Calculated properties

rhombohedral Ag$_{3}$AsS$_{3}$Te (R3m) by PET-MAD-S 1.6 (machine-learned potential) (remark: doubtful: it relaxed to a cell whose proportions differ from the given one's by over 8%) → atomic volume 32.5 Å³/atom
Ta2O5 (C2/m), at 3 GPa by PBEsol → atomic volume 13.2 Å³/atom; vs experiment: Ta2O5 (Pmmm) at ambient pressure: volume 12.73 Å³/atom (diffraction)